Calculated properties

With r²SCAN, we obtain for As substituting for S in BaAgSF in P4/nmm (1 in 8) a computed largest eigenvalue gap in the neighborhood of the Fermi level of 1.567 eV and a computed highest occupied to lowest unoccupied eigenvalue gap of 0.000 eV.

With r²SCAN50, we obtain for P substituting for O (site 6 of 6) in Sr4Hf3ZrO12 in P-1 (1 in 24) (remark: doubtful) a computed largest eigenvalue gap in the neighborhood of the Fermi level of 4.514 eV.

With HSE, we obtain for the Sb_Si defect in MgNa₄Se₆Si₂ in C2 (1 out of 4) a computed largest eigenvalue gap in the neighborhood of the Fermi level of 1.625 eV and a computed highest occupied to lowest unoccupied eigenvalue gap of 0.000 eV. Measurements on undoped MgNa4Se6Si2 (monoclinic, C2) find a band gap of 2.85 eV.

With HISS, we obtain for the V_Cs× defect in Dion–Jacobson BiCsNb₂O₇ (44-atom supercell) a computed largest eigenvalue gap in the neighborhood of the Fermi level of 3.671 eV, a computed highest occupied to lowest unoccupied eigenvalue gap of 0.917 eV, a net μ_spin per cell of 1 μB and a max. atomic spin moment m_s of 0.276 μB.

With WC, we obtain for HfGeO4 in I41/amd a computed largest eigenvalue gap in the neighborhood of the Fermi level of 4.212 eV and a computed highest occupied to lowest unoccupied eigenvalue gap of 4.212 eV.

Calculations on rock-salt PbSe in Fm3̄m with SG4 yield a computed largest eigenvalue gap in the neighborhood of the Fermi level of 0.268 eV and a computed highest occupied to lowest unoccupied eigenvalue gap of 0.268 eV. In experiments on it, the band gap is 0.27 eV (halite).

Calculations on a neutral At-on-Sr antisite in Sr2PAt in R-3m (28-atom cell) with mTASK yield a computed largest eigenvalue gap in the neighborhood of the Fermi level of 1.611 eV and a computed highest occupied to lowest unoccupied eigenvalue gap of 0.000 eV.

With HSE, we obtain for K₂O₃Pb in Cmc2₁ a computed largest eigenvalue gap in the neighborhood of the Fermi level of 2.788 eV and a computed highest occupied to lowest unoccupied eigenvalue gap of 2.788 eV.

With HSE, we obtain for a neutral Cd vacancy (site 2 of 2) in PbCd2Hg2Se5 in P1 (30-atom cell) a computed largest eigenvalue gap in the neighborhood of the Fermi level of 1.055 eV and a computed highest occupied to lowest unoccupied eigenvalue gap of 0.136 eV.

With r²SCAN, we obtain for the Te_S defect (next to 4 Ag and 2 Y) in AgCaS₃Y in C2/m (1 out of 18) a computed largest eigenvalue gap in the neighborhood of the Fermi level of 0.756 eV and a computed highest occupied to lowest unoccupied eigenvalue gap of 0.756 eV.

Calculations on AgCrFO₃ in C2/m with DD-RSH-CAM yield a computed largest eigenvalue gap in the neighborhood of the Fermi level of 4.098 eV and a computed highest occupied to lowest unoccupied eigenvalue gap of 4.098 eV.

With SOGGA, we obtain for the V_Cs× defect (next to 3 Br and 3 Cl) in Br₂ClCs₃ in P3̄m1 (24-atom supercell) a computed largest eigenvalue gap in the neighborhood of the Fermi level of 4.500 eV and a computed highest occupied to lowest unoccupied eigenvalue gap of 0.000 eV.

Calculations on Cs substituting for K (site 1 of 2) in K2BaSnI6 in R3 (1 in 6) with SCAN0 yield a computed largest eigenvalue gap in the neighborhood of the Fermi level of 4.455 eV and a computed highest occupied to lowest unoccupied eigenvalue gap of 4.455 eV.

With r²SCANh, we obtain for TaNb4V2N7 in P-6m2 (remark: doubtful) a computed largest eigenvalue gap in the neighborhood of the Fermi level of 0.304 eV and a computed highest occupied to lowest unoccupied eigenvalue gap of 0.304 eV.

With HSE, we obtain for the V_As× defect (site 1 of 2) in ordered GaAs₀.₇₅Sb₀.₂₅ in I4̄2m (32-atom supercell) a computed largest eigenvalue gap in the neighborhood of the Fermi level of 0.232 eV and a computed highest occupied to lowest unoccupied eigenvalue gap of 0.000 eV. Experimentally, GaAs0.75Sb0.25 (alloy, F-43m) has a band gap of 1.08 eV (film, 300 K, photoemission).

Calculations on Sb substituting for Se in K2PbSSe in P-1 (1 in 6) with HISS yield a computed largest eigenvalue gap in the neighborhood of the Fermi level of 0.825 eV, a computed highest occupied to lowest unoccupied eigenvalue gap of 0.628 eV, a net μ_spin per cell of 1 μB and a max. atomic spin moment m_s of 0.411 μB.

With r²SCAN, we obtain for the I_Se defect (5-fold site) in BaSe₃ in Cmcm (1 out of 24) a computed largest eigenvalue gap in the neighborhood of the Fermi level of 0.524 eV and a computed highest occupied to lowest unoccupied eigenvalue gap of 0.000 eV. In the lab, undoped BaSe3 (P-421m) shows a band gap of 1.6 eV (powder, optical absorption edge).

Calculations on Cl substituting for Br (site 1 of 5) in CsHf2Br9 in P2/c (5.56% Cl) with GGA-PBEsol yield a computed largest eigenvalue gap in the neighborhood of the Fermi level of 2.995 eV and a computed highest occupied to lowest unoccupied eigenvalue gap of 2.995 eV.

Calculations on Ag₂MgSiTe₄ in I4̄2m with RS-DDH yield a computed largest eigenvalue gap in the neighborhood of the Fermi level of 1.301 eV and a computed highest occupied to lowest unoccupied eigenvalue gap of 1.301 eV.

Calculations on the Ga_Zn defect in CdHgS₃Zn in P1 (1 out of 4) with rev-vdW-DF2 yield a computed largest eigenvalue gap in the neighborhood of the Fermi level of 0.486 eV and a computed highest occupied to lowest unoccupied eigenvalue gap of 0.000 eV.

With r²SCAN0, we obtain for keatite (O₂Si) in P4₃2₁2 a computed largest eigenvalue gap in the neighborhood of the Fermi level of 8.648 eV and a computed highest occupied to lowest unoccupied eigenvalue gap of 8.648 eV. In experiments on O2Si (phase not stated), the band gap is 9.2 eV.

Calculations on the Bi_Te defect (site 1 of 2) in ordered InTe₀.₅Se₀.₂₅S₀.₂₅ in R3m (1 out of 8) with HSE06+D3(BJ) (remark: doubtful) yield a computed largest eigenvalue gap in the neighborhood of the Fermi level of 0.457 eV, a net μ_spin per cell of 0.000 μB and a max. atomic spin moment m_s of 0.000 μB.

With GGA-PBEsol, we obtain for the Te_P defect (next to 2 Ga and 2 In) in ordered In₀.₆Ga₀.₄P in I4̄m2 (20% Te doping) a computed largest eigenvalue gap in the neighborhood of the Fermi level of 0.367 eV and a computed highest occupied to lowest unoccupied eigenvalue gap of 0.000 eV.

With HSE, we obtain for As₆Pt₄Sr in C2/c a computed largest eigenvalue gap in the neighborhood of the Fermi level of 0.425 eV and a computed highest occupied to lowest unoccupied eigenvalue gap of 0.425 eV.